Calculated properties

r2SCAN+SOC gives Sn7Ge [Cm] a volume per atom of 33.6 Å³/atom. HSE06 predicts that RuPtRhAl3 [No. 38] has a volume per atom of 14.1 Å³/atom. MACE-MPA-0 (machine-learned potential) gives La2YTl3S3TeSe2 [No. 1] a volume per atom of 31.4 Å³/atom. SevenNet-l3i5 (machine-learned potential) gives Mg2Zn2SnWO8 [No. 12] a volume per atom of 11.9 Å³/atom. PBEsol predicts that chalcopyrite CuBSe2 (biaxially strained by +1.5% in the (001) plane) has a volume per atom of 16.8 Å³/atom. PBEsol gives LaPdIn2Si [No. 44] a volume per atom of 21.5 Å³/atom. PBEsol predicts that BeAu2I3Br [No. 8] has a volume per atom of 31.6 Å³/atom. PBEsol gives MoNi2P2 [No. 164] a volume per atom of 12.8 Å³/atom. GFN1-xTB (tight binding) predicts that anti-CdI2-type dititanium oxide (+1% strain applied along the [1-100] axis) has a volume per atom of 12.6 Å³/atom. vdW-DF2 gives Pd5Zn [No. 12] a volume per atom of 16.7 Å³/atom. HSE06 gives Sr3Ag2Cd2P4 [No. 164] a volume per atom of 23.7 Å³/atom. r²SCAN gives CaV2O6 [C2/m] (-3% biaxial strain in the (001) plane) (remark: doubtful: two programs disagree under PBEsol) a volume per atom of 13.7 Å³/atom. When Ta2C (P-3m1) is measured, the volume is 13.77 Å³/atom (293 K, diffraction). HSE06 gives Ta2C (tantalum hemicarbide) [No. 162] a volume per atom of 13.7 Å³/atom. As measured, SnNb2O6 (C2/c) has a volume of 12.87 Å³/atom (diffraction). SevenNet-0 (machine-learned potential) gives SnNb2O6 (tin niobate) [No. 15] a volume per atom of 13.7 Å³/atom. r2SCAN+rVV10 predicts that Cs2TiBr4Cl2 [I4/mmm] has a volume per atom of 32.0 Å³/atom. PBEsol predicts that In3GaP3As [Pm] has a volume per atom of 24.6 Å³/atom. As measured, unstrained SiO2 (P3221) has a volume of 12.56 Å³/atom (diffraction). PET-MAD-S 1.6+D3(BJ) (machine-learned potential) predicts that SiO2 (silica) [No. 122] (+3% strain applied along the [110] axis) has a volume per atom of 15.0 Å³/atom. LDA gives Mg5GaSn [No. 123] a volume per atom of 21.8 Å³/atom. As measured, unstrained HfSiO4 (I41/amd) has a volume of 10.73 Å³/atom (diffraction). LDA gives zircon-type hafnium silicate (biaxially strained by +2% in the (110) plane) a volume per atom of 10.6 Å³/atom. HISS predicts that CrZnAl2 [No. 119] (remark: doubtful: a missing or small moment may come from starting with too little spin, or none) has a volume per atom of 13.3 Å³/atom. r²SCAN gives VPd7 [I4/mmm] a volume per atom of 14.6 Å³/atom. SG4 gives TiRhAg [No. 15] a volume per atom of 15.2 Å³/atom. LDA predicts that NaRhS2 [No. 166] has a volume per atom of 16.8 Å³/atom. HISS gives LiPd2In [No. 225] a volume per atom of 15.6 Å³/atom.